- 1T-VSe2 (space group P-3m1, No. 164): LDA (VWN) density of states within about 0.2 eV of the Fermi level 0.890 states/eV per atom, mean Fermi velocity 2.657 10⁵ m/s, largest spin moment on one atom 0.000 μB
- Ba2Mg2SeS3 (space group Pmm2, No. 25): r²SCAN longest distance from Mg to its first shell of neighbours 2.596 Å
- KAlSeTe (space group I212121), +3.6% uniaxial strain along [010], other dimensions held: r²SCAN energy relative to the unstrained cell 6.788 meV/atom, uniaxial stress, positive in tension 1.779 GPa
- half-Heusler LiAlSn: MS2 volume 21.8 Å³ per atom
- In4As3Bi (space group Amm2): r²SCAN (remark: without LO-TO splitting) highest zone-center phonon 209 cm⁻¹
- MgTi5Al2 (space group Cmmm, No. 65): r²SCAN density 3.871 g/cm³, mean distance to the nearest neighbour 2.783 Å, lattice constant a 5.729 Å, lattice constant b 8.348 Å, lattice constant c 5.697 Å, mean distance from Ti to its 12 nearest neighbours 2.885 Å
- hexagonal InFeO3 (space group P6_3/mmc, No. 194), at p = 3 GPa: GGA-PBEsol (remark: not the ground state) calculated band gap 0.00 eV
- PdSbAs (space group Pmn2_1, No. 31), (001) biaxial strain, ε = +0.8%: GGA-PBEsol density of states within about 0.2 eV of the Fermi level 0.405 states/eV per atom, energy relative to the unstrained cell 1.574 meV/atom, mean in-plane stress, positive in tension 1.522 GPa
- ScYInGa (space group P4mm, No. 99): r²SCAN resistivity from phonons at 300 K (in the basal plane) 36.62 μΩ cm, resistivity from phonons at 300 K (along c) 40.04 μΩ cm, electron-phonon coupling constant λ 0.371, electrons' mean free path at 300 K 5.680 nm
- Sr2SeH2 (space group P-3m1): HSE volume 22.6 Å³ per atom
- Au3Zn (space group Pm-3m, No. 221): MACE-MPA-0 (machine-learned potential) bulk modulus 122 GPa
- Ag6AsPS8 (space group Pm, No. 6), under uniaxial strain of -2.4% in the [100] direction: HSE (remark: without LO-TO splitting) highest zone-center phonon 535 cm⁻¹
- WSnO4 (space group Pnna, No. 52), (100) biaxial strain, ε = +2.25%: DD-RSH-CAM (remark: doubtful: the cell may not be fully relaxed) calculated smallest direct gap 2.922 eV; vs lab value: unstrained WSnO4 (β, P213): optical gap 2.91 eV (powder, microcubes)
- WO2 (space group I4/mmm, No. 139): r2SCAN+rVV10 density 12.24 g/cm³, mean distance to the nearest neighbour 2.119 Å, mean distance from W to its 3 nearest neighbours 2.119 Å; vs lab value: WO2 (MoO2 type, monoclinic, P21/c): density 10.82 g/cm³ (X-ray)
- SrGeS2 (space group R-3m): GLLB-SC calculated smallest direct gap 2.918 eV
- MgHgS2 (space group P-4m2), -2% uniaxial strain along [100]: WC calculated band gap 1.05 eV
- AlBN2 (space group R3m), -1.5% uniaxial strain along [0001]: GGA-PBEsol lowest optical phonon at the zone centre (negative if imaginary) 152.0 cm⁻¹, mean lattice thermal conductivity at 300 K 42.61 W/(m K), lattice thermal conductivity across the c axis at 300 K 45.67 W/(m K), mean lattice thermal conductivity at 300 K with a single isotope of each element 43.30 W/(m K)
- BaZnBiH (space group P3m1, No. 156): r²SCAN hole mass (harmonic mean over directions) 0.103 m_e
- Pb3FeNb2O9 (space group P-3m1, No. 164): GGA-PBEsol density 8.662 g/cm³, mean distance to the nearest neighbour 2.140 Å, lattice constant a 5.662 Å, lattice constant c 6.954 Å, mean distance from the Pb site to its 12 nearest neighbours 2.834 Å
- ZrIrLiAl (space group F-43m), on the lattice of ZrIrCuAl: GGA-PBEsol (remark: without LO-TO splitting) highest zone-center phonon 424 cm⁻¹
- Ag2CdSiSeTe3 (space group Cm, No. 8), (100) biaxial strain, ε = -1.2%: GGA-PBEsol energy relative to the unstrained cell 1.953 meV/atom, mean in-plane stress, positive in tension -0.892 GPa
- Cd2AgInS4 (space group Cm, No. 8): HSE calculated band gap 1.26 eV
- orthorhombic perovskite BiInO3 (space group Pna2_1, No. 33), (001) biaxial strain, ε = +1.2%: GGA-PBEsol volume 14.1 Å³ per atom; vs lab value: unstrained BiInO3 (Pna21): volume 13.99 Å³/atom (diffraction)
- Nb3Ru4Cu (space group I4/mmm, No. 139): HISS calculated band gap 0.00 eV
- WTiSi2 (space group P2_1/m, No. 11): GGA-PBEsol formation energy -0.47 eV per atom
- BaCd2O3 (space group P-3m1), on the lattice of SrCd2O3: N12-SX calculated smallest direct gap 2.595 eV
- ZnCd3SeTe3 (space group Pmm2, No. 25): r²SCAN (remark: doubtful) static dielectric constant 10.9
- CoAg3Zn4 (space group P4/mmm, No. 123): r²SCAN (remark: doubtful) lattice constant c 13.98 Å
- Sc3ZrCu2 (space group P4/mmm, No. 123), (001) biaxial strain, ε = -2.4%: r²SCAN density of states within about 0.2 eV of the Fermi level 0.851 states/eV per atom, energy relative to the unstrained cell 10.42 meV/atom, mean in-plane stress, positive in tension -3.529 GPa
- CsAg2Br3 (space group Immm, No. 71): HSE calculated smallest direct gap 3.241 eV
- CaLaPtCu (space group P3m1, No. 156): HSE formation energy -0.64 eV per atom
- MgZnTe2 (space group P-4m2, No. 115), superlattice with 2/2 periodicity: r²SCAN calculated band gap 2.23 eV